DFT results

GGA-PBEsol predicts that In$_2$AlCo$_6$Sc$_3$ [C2/m] has a calculated energy band gap of 0.0 eV.

DFT-LDA predicts that RhIr$_2$V [P4/mmm] (biaxial ε$_∥$ = -1%, (110) plane) has a near-Fermi-level density of states (DOS, window half-width ≈ 0.2 eV) of 0.532 states/eV per atom, a mean Fermi velocity ⟨v$_F$⟩ of 5.006 10⁵ m/s, a strain energy per atom of 6.625 meV/atom and an average in-plane stress (tensile positive) of -7.971 GPa.

SevenNet-l3i5 (machine-learned potential) gives In$_3$AgAs$_2$Se$_2$ [P$\bar{4}$m2] an isotropic shear modulus μ (Hill approximation) of 17.30 GPa, a VRH Young's modulus of 46.36 GPa, a C11 of 77.55 GPa, a C12 of 28.73 GPa, a C13 of 39.65 GPa and a C33 of 62.25 GPa.

r²SCAN gives TiGa3N4 [Pm-3m] a volume of 10 Å³/atom.

r²SCAN gives HfTi3Zr4N2 [Fmmm] a lattice parameter a of 8.343 angstrom, a lattice constant b of 8.742 angstrom, a c lattice constant of 9.294 angstrom, a D$_{calc}$ of 7.007 g cm⁻³ and a mean NN distance of 2.341 angstrom.

Stillinger-Weber (force field) gives ZnCd$_5$S$_5$Se [P3m1] (remark: without LO-TO splitting) a highest phonon wavenumber at q = 0 (without LO–TO splitting) of 423 cm⁻¹.

MN12-SX predicts that 2H-WS2 [P63/mmc] (+4.5% shear strain between [0001] and [1-100]) has a calculated lowest direct band-gap energy E$_{dir}$ of 2.382 eV. As measured, WS2 (P63/mmc) has a smallest direct gap of 1.97 eV (roughly, as the A exciton's energy, at an unstated temperature, by spectroscopic ellipsometry, on exfoliated multilayer flakes).

r²SCAN predicts that CdNa$_2$GeSe$_3$S [Cm] has a polycrystalline longitudinal sound velocity of 3.160 km s⁻¹, a transverse sound velocity v$_t$ of the polycrystalline aggregate of 1.630 km s⁻¹ and a Debye characteristic temperature from elastic data of 189.0 K.

optB88-vdW gives Ni$_3$Pt$_6$CoFe$_2$ [C2/m] a near-Fermi-level density of states (DOS, window half-width ≈ 0.4 eV) of 1.107 states/eV per atom, a spin polarization around the Fermi energy of -52.90 % and a maximum spin magnetic moment on a single atom of 3.151 μB.

r²SCAN predicts that RuLaGe [P6$_3$/mmc] has a ρλ along the c-axis of 17.95 10⁻¹⁶ Ω m².

PBEsol+D3 predicts that Na2SbO3F [I4mm] has a lowest Γ-point phonon frequency excluding acoustic modes (imaginary reported as negative) of 41.74 cm⁻¹.

MS1 gives AgAuCs$_4$As$_2$ [C2/m] a harmonic average of the effective mass of holes over crystal directions of 1.194 m₀.

PET-MAD-S 1.6 (machine-learned potential) predicts that Cu$_2$CaSeS [C2/m] has a K$_0$ of 72 GPa.

GGA-PBEsol gives Zn$_3$MgS$_3$Se [Amm2] ((001)-plane biaxial strain: -3%, cell clamped out of plane) a calculated energy band gap of 2.1 eV.

r²SCAN+D3(BJ) gives PdNb$_5$ [Cmmm] (biaxial ε$_∥$ = -1%, (010) plane) a near-Fermi-level density of states (DOS, window half-width ≈ 0.2 eV) of 0.810 states/eV per atom, a strain energy per atom of 3.116 meV/atom and an average in-plane stress (tensile positive) of -2.814 GPa.

r²SCAN gives ZnCo$_2$ScGe$_2$ [P$\bar{3}$m1] a near-Fermi-level density of states (DOS, window half-width ≈ 0.2 eV) of 0.558 states/eV per atom, a Drude ħω_p (rms average over x, y and z) of 4.176 eV, an intraband plasma energy for polarisation parallel to the basal plane of 4.582 eV, a ħω_p,c of 3.216 eV, an orientation-averaged ρλ product of 12.68 10⁻¹⁶ Ω m² and a basal-plane ρλ of 10.84 10⁻¹⁶ Ω m².

PET-OMAD-S (machine-learned potential) gives CaIn2Ge2 [P-3m1] an isotropic shear modulus μ (Hill approximation) of 27.72 GPa, a VRH Young's modulus of 69.99 GPa, a C11 of 96.63 GPa, a C12 of 40.52 GPa, a C13 of 24.57 GPa and a C33 of 76.22 GPa.

r²SCAN predicts that Cu$_3$Sc [Fm$\bar{3}$m] (in the unit cell of ScZn$_3$) has a calculated energy band gap of 0.0 eV.

GGA-PBEsol gives CoTe$_5$ [P2/m] (pressurized to 2 GPa) a volume of 26 Å³/atom.

DFT-LDA predicts that Al3P2As [Imm2] (-1.6% biaxial strain in the (001) plane) has a volume of 21 Å³/atom.

RPA@r²SCAN gives Na7TaO6 [R3] a ΔE$_f$ of -2.0 eV atom⁻¹.

PET-OMat-S (machine-learned potential) predicts that Mo$_3$TaTi$_2$ [Pm] has a volume of 16 Å³/atom.

mBEEF predicts that Na3CuCl4 [I-42m] has a volume of 26 Å³/atom.

PET-OMat-S (machine-learned potential) predicts that BaMg2AgAu [I4mm] has a ΔE$_f$ of -0.4 eV atom⁻¹.